BEEF-vdW run on Mg3Y4Bi (R-3m) finished: calculated energy band gap = 0.00 eV
r2SCAN+rVV10 run on Ba2SrSb2 (10-11) surface (P-3m1), film 12.3 angstroms in thickness finished: calculated energy band gap = 1.11 eV
HSE06 hybrid DFT run on Ni2AuAgSn4 (C2/m), (010) surface, 4.1 Å film finished: calculated energy band gap = 0.00 eV
HSE06 hybrid DFT run on Ag3Sn (P63/mmc) finished: calculated energy band gap = 0.00 eV [observed: Ag3Sn (Pmmn): band gap = 0 eV (a metal, no gap)]
DFT-LDA run on rutile TiO2 (001) surface, film 5.9 angstroms in thickness finished: calculated energy band gap = 2.62 eV [observed: bulk TiO2 (rutile, P42/mnm): band gap = 3.0 eV (bulk)]
HSE06 hybrid DFT run on TlAsS2 (P-1) finished: calculated energy band gap = 1.61 eV [observed: TlAsS2 (lorandite, P21/c): band gap = 2.25 eV (single crystal, polarized optical spectroscopy)]
HSEsol run on HfCoNiIn (F-43m) finished: calculated energy band gap = 0.00 eV
SCAN+rVV10 run on CaBiO2Cl (010) surface (P21/m), film 10.2 angstroms in thickness finished: calculated energy band gap = 3.35 eV